Computed values

We ran MACE-MPA-0 (machine-learned potential) on Zr4InAl (P-6m2) and found that its volume per atom is 21 A^3/atom.
We ran PBEsol on Al2GeSe (I-42d) (+2% biaxial strain in the (001) plane) and found that its volume per atom is 24 A^3/atom.
When C1 Ca1 Fe1 (No. 129) is calculated with HSE06, the volume per atom is 16 A^3/atom.
When Al3 Ga1 N4 (No. 186) is calculated with PBEsol, the volume per atom is 11 A^3/atom.
When Ca1 Cu1 F6 (No. 148) ((0001)-plane biaxial strain: +1.6%) is calculated with r2SCAN+D3(BJ)-ATM, the volume per atom is 13 A^3/atom.
We ran PET-OMAD-S (machine-learned potential) on Ca4 O3 S1 (No. 121) (P = 12 GPa) and found that its volume per atom is 15 A^3/atom.
When F6 Hg1 Rb2 (No. 225) is calculated with vdW-DF-cx, the volume per atom is 18 A^3/atom.
In the lab, NiTa2O6 (P42/mnm) shows a volume of 11.33 Å³/atom (diffraction). We ran r²SCAN on NiTa2O6 (P42/mnm) and found that its volume per atom is 11 A^3/atom.
When Hg4 Mg2 S3 Se3 (No. 1) is calculated with HSE06, the volume per atom is 26 A^3/atom.
When YPtSb (F-43m) is measured, the volume is 23.05 Å³/atom (diffraction). When YPtSb (F-43m) is calculated with optB88-vdW, the volume per atom is 24 A^3/atom.
We ran OFR2 on RbCsCaH4 (I4mm) and found that its volume per atom is 21 A^3/atom.
When Al1 As4 Ga4 In1 N2 (No. 1) is calculated with HSE06, the volume per atom is 19 A^3/atom.
We ran HSE06 on inverse perovskite La$_{3}$SnN and found that its volume per atom is 27 A^3/atom.
We ran rVV10 on BeS (beryllium sulphide) (No. 164) ((0001)-plane biaxial strain: -2%) and found that its volume per atom is 15 A^3/atom.
We ran r²SCAN on Be1 Ga1 Nb1 Os1 (No. 216) and found that its volume per atom is 14 A^3/atom.
In the lab, Be2 F5 Rb1 (P1) shows a volume of 14.31 Å³/atom (diffraction). When Be2 F5 Rb1 (No. 5) is calculated with r2SCAN+D4, the volume per atom is 14 A^3/atom.
When Al1 O6 Sc2 Y1 (No. 148) is calculated with r²SCAN, the volume per atom is 12 A^3/atom.
When SrSc2O4 (Ama2) (+1% biaxial strain in the (010) plane) is calculated with r²SCAN, the volume per atom is 17 A^3/atom.
We ran PET-OMat-S+D3(BJ) (machine-learned potential) on F6 N1 S2 Sb1 (No. 12) and found that its volume per atom is 17 A^3/atom.
We ran r2SCAN+D4 on BeTe (beryllium telluride) (No. 136) (uniaxially strained by +1% along [110]) and found that its volume per atom is 24 A^3/atom.
We ran B3PW91 on Al4 B1 N1 P4 (No. 160) and found that its volume per atom is 17 A^3/atom.
In experiments on Cd1 Li2 Se4 Sn1 (Pna21), the volume is 25.80 Å³/atom (293 K, diffraction). When Cd1 Li2 Se4 Sn1 (No. 121) is calculated with MS-B86bl, the volume per atom is 27 A^3/atom.
We ran PET-MAD-S 1.6 (machine-learned potential) on La1 Mg2 Pd2 (No. 69) and found that its volume per atom is 21 A^3/atom.
When Mo1 Nb1 Pt6 Zn4 (No. 139) is calculated with r2SCAN-L, the volume per atom is 15 A^3/atom.